Computed values

Q: What does GFN1-xTB (tight binding) give for monoclinic ordered Sn0.125Si0.875C [Cm, no. 8]?
A: The electron effective mass is 0.60 m_e.

Q: What does MACE-MPA-0 (machine-learned potential) give for tetragonal N2ScY [P4/mmm, no. 123]?
A: The lowest zone-center optical phonon frequency (negative if imaginary) is -81.66 1/cm.

Q: What does PBE give for tetragonal Al6TaTi [P4/mmm, no. 123] (-1% biaxial strain in the (001) plane)?
A: The calculated bandgap energy is 0.00 eV.

Experimentally, LiO4Ti2 (Fd-3m) has a = 8.403 Å (normal spinel, powder x-ray diffraction).
Task: estimate the PBE result for LiO4Ti2 spinel.
Answer: unit cell dimension a 8.440 Å, density 3.683 g cm⁻³, mean NN distance 2.010 Å, distance from oxygen to the closest atom in its first coordination shell 2.010 Å and maximum first-shell bond length around oxygen 2.011 Å

Task: estimate the revPBE result for cubic FeHfO6Sr2 [Fm-3m, no. 225] (spins ferromagnetic) (remark: doubtful).
Answer: mean density of states in a window of roughly ±0.4 eV centred on E_F 0.304 states/eV per atom and spin polarisation in the vicinity of the Fermi level -97.64 %

Task: estimate the LDA result for cubic perovskite BaH3Li.
Answer: bulk elastic modulus 45 GPa

Q: What does PBE give for GaYP2 [P3m1]?
A: The density is 3.505 g cm⁻³, the mean NN distance is 2.480 Å, the unit cell dimension a is 4.141 Å, the unit-cell edge length c is 7.037 Å and the average of the 4 shortest interatomic distances from the P site is 2.576 Å.

Task: estimate the PBE result for In2BAlN4 [Pm].
Answer: average volume per atom 12.1 Å³/atom

Q: What does HSE03 give for a two-dimensional structure of HfS3Se3W2 (remark: doubtful)?
A: The E_vac − E_CBM is 5.25 eV.

Task: estimate the PET-MAD-S 1.6 (machine-learned potential) result for hexagonal Ag2CuSn [P-6m2, no. 187].
Answer: lowest zone-center optical phonon frequency (negative if imaginary) 26.16 1/cm

When InSb (zincblende, F-43m) is measured, the shear modulus is 24.2 GPa (isotropic polycrystal average) and the Young's modulus is 61.9 GPa (isotropic polycrystal average).
Task: estimate the WC result for wurtzite InSb.
Answer: polycrystalline shear modulus in the Voigt-Reuss-Hill approximation 19.71 GPa, Young's modulus (Voigt–Reuss–Hill average) 51.36 GPa, elastic tensor component C11 71.84 GPa, elastic tensor component C12 32.29 GPa, elastic tensor component C13 24.71 GPa and elastic tensor component C33 83.53 GPa

Q: What does PBE+D3(BJ) give for monoclinic NbO2S2Ta [Cm, no. 8]?
A: The unit cell dimension a is 11.34 Å, the cell length b is 3.166 Å, the unit-cell edge length c is 5.298 Å, the density is 6.458 g cm⁻³, the mean NN distance is 2.185 Å and the conventional unit cell angle β is 90.03 degrees.

Task: estimate the revPBE result for trigonal ordered Ga0.5Al0.5P [P3m1, no. 156].
Answer: hole effective mass (harmonic mean over directions) 0.316 m_e

Q: What does r2SCAN give for monoclinic Ni3PdRu4Si4 [Pm, no. 6] (+1% uniaxial strain along [010])?
A: The maximum first-shell bond length around ruthenium is 2.926 Å and the mean transverse strain ε_trans is -0.349 %.

Task: estimate the PBEsol result for trigonal CN3Nb4 [P-3m1, no. 164] (+1.5% uniaxial strain along [0001], other dimensions held).
Answer: mean NN distance 2.193 Å, distance from nitrogen to the closest atom in its first coordination shell 2.200 Å and maximum first-shell bond length around nitrogen 2.307 Å

Task: estimate the MACE-MPA-0 (machine-learned potential) result for monoclinic AgMo5 [P2/m, no. 10].
Answer: average volume per atom 16.0 Å³/atom

Task: estimate the PET-OMat-S (machine-learned potential) result for hexagonal GeHgNi4 [P-6m2, no. 187].
Answer: elastic tensor component C44 8.52 GPa, ν (Hill average) 0.439, aggregate compressional wave velocity V_P 4.156 km s⁻¹, polycrystalline transverse sound velocity 1.373 km s⁻¹ and θ_D^el 197.3 K

Task: estimate the PBEsol result for monoclinic GaN6Sc2Y3 [P2/m, no. 10].
Answer: average volume per atom 12.7 Å³/atom

Q: What does PW91 give for hexagonal ordered In0.5Al0.5As [P-6m2, no. 187] (remark: doubtful)?
A: The mean density of states in a window of roughly ±0.2 eV centred on E_F is 0.440 states/eV per atom.

Task: estimate the optB88-vdW result for hexagonal CInN2 [P6_3/mmc, no. 194] (remark: doubtful).
Answer: mean density of states in a window of roughly ±0.2 eV centred on E_F 0.230 states/eV per atom

Q: What does AM05+U give for trigonal CdCuGaO3 [P3m1, no. 156] (at 12 GPa)?
A: The calculated bandgap energy is 0.00 eV.

Q: What does PBEsol give for orthorhombic Ba2O9SrTi3 [Cmmm, no. 65] (-0.8% uniaxial strain along [100])?
A: The strain energy is 0.812 meV/atom and the tension-positive uniaxial stress is -2.368 GPa.

Q: What does PET-OMat-S (machine-learned potential) give for Fe7Co [Pmmm] (remark: without LO-TO splitting)?
A: The highest Γ-point phonon frequency is 256 1/cm.

Measurements on unstrained W0.5Mo0.5Se2 (alloy, P63/mmc) find a smallest direct gap of 1.6 eV (80 K, reflectance).
Q: What does PBE+D3(BJ) give for orthorhombic ordered W0.5Mo0.5Se2 [Pmmn, no. 59] (+0.5% uniaxial strain along [010])?
A: The calculated minimum direct band gap is 1.073 eV.

Q: What does rSCAN give for orthorhombic Al3AsIn2Sb4 [Imm2, no. 44]?
A: The calculated bandgap energy is 0.71 eV.

Task: estimate the LDA result for Sc2GaAlO6 [P-6m2] (-1.5% uniaxial strain along [1-100]).
Answer: calculated minimum direct band gap 3.291 eV

Task: estimate the HSE06@PBE result for orthorhombic BiClSe [Pnma, no. 62].
Answer: calculated minimum direct band gap 2.263 eV

Q: What does PET-OMat-S (machine-learned potential) give for a two-dimensional structure of BiSbSe2Te (+1% biaxial strain in its plane) (remark: without LO-TO splitting)?
A: The highest Γ-point phonon frequency is 171 1/cm.

Task: estimate the r2SCAN result for cubic Ga [Fm-3m, no. 225].
Answer: mean density of states in a window of roughly ±0.2 eV centred on E_F 0.372 states/eV per atom, mean Fermi speed 16.80 10⁵ m/s, elastic tensor component C11 55.64 GPa, elastic tensor component C12 59.74 GPa and elastic tensor component C44 4.93 GPa

Task: estimate the r2SCAN result for orthorhombic CGe3Si3Zr [Pmm2, no. 25].
Answer: mean density of states in a window of roughly ±0.2 eV centred on E_F 0.108 states/eV per atom

Experimentally, AlP (F-43m) has a band gap of 2.52 eV.
Q: What does HSE06@PBE give for rhombohedral AlP [R-3m, no. 166]?
A: The calculated bandgap energy is 1.30 eV.

Q: What does HSE06@PBE give for monoclinic Cl6GeK2Sn [Pm, no. 6] (+1.5% biaxial strain in the (100) plane, other dimensions held)?
A: The calculated bandgap energy is 3.88 eV.